{"formula": "CdZnSSe", "sg": "P3m1", "measured": "Cd0.5Zn0.5S0.5Se0.5 (wurtzite, P63mc): band gap 2.45 eV (film, 300 K, optical transmission)", "xc": "PBE", "calculated widest gap near the Fermi level [eV]": 0.595, "calculated gap between filled and empty levels [eV]": 0.595}
{"formula": "LiCl", "sg": "Immm", "case": "Se at the Cl position (Se_Cl), under +1.6% of biaxial strain in the (110) plane, 1 in 16", "measured": "undoped LiCl (rock salt, Fm-3m): band gap 9.4 eV (mostly low-temperature values)", "xc": "revPBE", "calculated widest gap near the Fermi level [eV]": 4.816, "calculated gap between filled and empty levels [eV]": 0.348}
{"formula": "3R graphite (C)", "case": "substitutional Si atom (Si_C), 1 in 32", "measured": "undoped C (phase not stated): band gap 5.48 eV (0 K, indirect)", "xc": "HSE06@PBE", "remark": "doubtful: the k-points may have missed a band edge, or a crossing of bands", "calculated widest gap near the Fermi level [eV]": 0.246, "calculated gap between filled and empty levels [eV]": 0.246}
{"formula": "Ge7Si", "sg": "C2/m", "xc": "HSE06@PBE", "calculated widest gap near the Fermi level [eV]": 0.709, "calculated gap between filled and empty levels [eV]": 0.709}
{"formula": "wurtzite AlP", "case": "Pb at the Al position (Pb_Al), 1 in 18", "measured": "undoped AlP (F-43m): band gap 2.45 eV (300 K)", "xc": "HSE06", "calculated widest gap near the Fermi level [eV]": 1.063, "calculated gap between filled and empty levels [eV]": 0.208, "largest spin moment on one atom [μB]": 0.128}
{"formula": "Ge2PBr", "case": "Li at the Ge position (Li_Ge) (3-fold site) in a sheet, 6.25% Li", "xc": "PBEsol", "calculated widest gap near the Fermi level [eV]": 0.936, "calculated gap between filled and empty levels [eV]": 0.000}
{"formula": "Al2TaNbO8", "sg": "Cm", "case": "Zn at the Al position (Zn_Al) (site 1 of 2), 1 in 6", "xc": "HSE06+D3(BJ)", "calculated widest gap near the Fermi level [eV]": 3.965, "calculated gap between filled and empty levels [eV]": 1.165, "net spin moment of the cell [μB]": 1, "largest spin moment on one atom [μB]": 0.407}
{"formula": "MgSiO3", "sg": "Imm2", "case": "Ge at the Si position (Ge_Si) (site 1 of 2), 1 in 6", "measured": "undoped MgSiO3 (enstatite, Pbca): band gap 8.8 eV (300 K, normal-incidence specular reflectance)", "xc": "PBE0@PBE", "calculated widest gap near the Fermi level [eV]": 6.595, "calculated gap between filled and empty levels [eV]": 6.595}
{"formula": "GeBiInTe4", "case": "Sn at the Bi position (Sn_Bi) in a sheet, under +1% of biaxial strain in its plane, 1 in 4", "xc": "r²SCAN+rVV10", "calculated widest gap near the Fermi level [eV]": 0.384, "calculated gap between filled and empty levels [eV]": 0.000}
{"formula": "GeBi4Te7", "sg": "P-3m1", "case": "neutral Bi vacancy (V_Bi) (site 2 of 2), 36-atom cell", "measured": "undoped GeBi4Te7 (layered, alternating Bi2Te3 quintuple and GeBi2Te4 septuple layers, PbBi4Te7 type, P-3m1): band gap 0.17 eV (single crystal, 23 K, ARPES)", "xc": "rev-vdW-DF2", "remark": "doubtful: the moment doesn't fit the electron count, so bands are partly filled on this k-mesh", "calculated widest gap near the Fermi level [eV]": 0.470, "calculated gap between filled and empty levels [eV]": 0.000}
{"formula": "Al8P3As5", "sg": "Cm", "case": "neutral Al vacancy (V_Al) (site 1 of 8), 32-atom cell", "xc": "PBE+D3(BJ)", "remark": "doubtful: the moment doesn't fit the electron count, so bands are partly filled on this k-mesh", "calculated widest gap near the Fermi level [eV]": 0.865, "calculated gap between filled and empty levels [eV]": 0.000}
{"formula": "Ca2GeO4", "sg": "P21/c", "case": "Cl at the O position (Cl_O) (site 2 of 4), 1 in 16", "xc": "HSE06", "calculated widest gap near the Fermi level [eV]": 2.262, "calculated gap between filled and empty levels [eV]": 1.684, "net spin moment of the cell [μB]": 1, "largest spin moment on one atom [μB]": 0.137}
{"formula": "2H-SiC", "sg": "P63mc", "case": "As at the C position (As_C), 1 in 18", "measured": "undoped SiC (2H, P63mc): band gap 3.2 eV", "xc": "GFN1-xTB (tight binding)", "calculated widest gap near the Fermi level [eV]": 2.353, "calculated gap between filled and empty levels [eV]": 0.000}
{"formula": "GeCrTe3", "case": "sheet", "xc": "PBE", "calculated widest gap near the Fermi level [eV]": 0.296, "calculated gap between filled and empty levels [eV]": 0.296}
{"formula": "GeSiO4", "sg": "Pmmm", "case": "Fe at the Ge position (Fe_Ge) (site 1 of 2), 16.7% Fe", "xc": "PBEsol", "calculated widest gap near the Fermi level [eV]": 0.465, "calculated gap between filled and empty levels [eV]": 0.465}
{"formula": "zircon-type LaPO4", "case": "N at the O position (N_O), 1 in 24", "measured": "undoped LaPO4 (P21/c): optical gap 8.0 eV (host exciton creation energy near 10 K)", "xc": "HSE06+D3(BJ)", "calculated widest gap near the Fermi level [eV]": 3.675, "calculated gap between filled and empty levels [eV]": 2.482, "net spin moment of the cell [μB]": 1, "largest spin moment on one atom [μB]": 0.501}